First-principles data

B2 MnPd in Pm-3m
functional: WC
mean density of states in a window of roughly ±0.4 eV centred on E_F: 0.637 states/eV per atom

L10 NiPt, spins ferromagnetic
functional: GGA-PBEsol
mean density of states in a window of roughly ±0.4 eV centred on E_F: 1.458 states/eV per atom
spin polarization near the Fermi level: -36.42 %
largest atomic spin magnetic moment: 0.683 μ_B
lab value: Ni0.5Pt0.5 (alloy, Fm-3m): ordered moment = 0.28 μB (for Ni, magnetic diffuse neutron scattering)